First-principles data

Q: What does mBJ give for RbY2InS4 (space group P-6m2) (-1% biaxial strain in the (11-20) plane)?
A: The calculated band gap is 2.16 eV.

Task: estimate the SCAN+rVV10 result for In3Al2P4Sb (space group R3m) (on the lattice of In3Ga2P4Sb).
Answer: calculated band gap 0.00 eV

Q: What does MS-B86bl give for NbNiIrPt intermetallic (space group Pmmm, #47)?
A: The calculated band gap is 0.00 eV.

Task: estimate the RS-DDH result for ScInAlN3 (space group P3m1) (+2% biaxial strain in the (0001) plane).
Answer: calculated band gap 2.70 eV

Task: estimate the SCAN result for Ti2PtPd (space group Cmmm).
Answer: calculated band gap 0.00 eV

Q: What does HSE06 give for mercury tin lead sulfide (Hg4SnPb3S4) (space group P3m1, #156)?
A: The calculated band gap is 0.33 eV.

Q: What does evGW@r²SCAN give for CaN2Cl2 (space group C2/m, #12) (+0.8% biaxial strain parallel to (001))?
A: The calculated band gap is 11.00 eV.

Task: estimate the r²SCAN+D3(BJ) result for yttrium indium sulfide (Y2In2S) (space group R-3m, #166).
Answer: calculated band gap 0.00 eV

Q: What does HSE06 give for cadmium lead tin selenide (CdPbSnSe3) (space group P3m1, #156)?
A: The calculated band gap is 0.56 eV.

Task: estimate the GLLB-SC result for 3R-MoSe2 (under uniaxial strain of -3% in the [11-20] direction, other dimensions fixed).
Answer: calculated band gap 1.49 eV
Measurements on MoSe2 (3-layer polytype, R3m) find an optical gap of 1.4 eV (nanostructure, 2 layers, 4 K, photoluminescence).

Q: What does HISS give for Rb2HfBr4I2 (space group C2/m, #12) (ε_[010] = +2.4%, uniaxial)?
A: The calculated band gap is 4.28 eV.

Task: estimate the PBEsol result for Sr2ScSbO6 (space group R-3).
Answer: calculated band gap 3.85 eV

Task: estimate the PBEsol result for lanthanum yttrium copper oxide (LaYCu2O4) (space group P-3m1, #164).
Answer: calculated band gap 2.47 eV

Task: estimate the GW (G0W0@r²SCAN) result for Cu2SiS2Se (space group Imm2, #44).
Answer: calculated band gap 0.92 eV

Task: estimate the r2SCAN result for AuAgZn2 intermetallic (space group Fm-3m, #225) (at the lattice parameters of ScAgZn2).
Answer: calculated band gap 0.00 eV

Task: estimate the LDA result for lithium oxide (LiO) (space group C2/m, #12) (ε_[010] = -2.4%, uniaxial).
Answer: calculated band gap 2.72 eV
In experiments on unstrained LiO (P63/mmc), the optical gap is 3.0 eV (powder, 295 K, UV/Vis diffuse reflectance).

Task: estimate the HSE06 result for MgZnCd2STe3 (space group Pm, #6).
Answer: calculated band gap 1.35 eV

Task: estimate the DD-RSH-CAM result for Y2CN2O2 (space group P-3m1, #164) (+1.5% biaxial strain parallel to (0001)).
Answer: calculated band gap 6.08 eV

Q: What does HSE06 give for TaRuCo intermetallic (space group P63/mmc, #194) (under an applied pressure of 3 GPa)?
A: The calculated band gap is 0.00 eV.

Task: estimate the TPSSh result for copper gold indium telluride (CuAuIn2Te4) (space group I-4, #82).
Answer: calculated band gap 0.36 eV

Task: estimate the r2SCAN result for Ti6Al3C2N (space group Cm, #8) ((010) in-plane biaxial strain of +2.4%, no out-of-plane cell relaxation).
Answer: calculated band gap 0.00 eV

Q: What does HSE12 give for PdAuSn2 intermetallic (space group P-3m1, #164)?
A: The calculated band gap is 0.00 eV.

Q: What does HSE06 give for MgCdHgZnTe4 (space group Pm)?
A: The calculated band gap is 1.53 eV.

Q: What does PBE0+SOC give for HgPbS2 (space group P-4m2)?
A: The calculated band gap is 1.80 eV.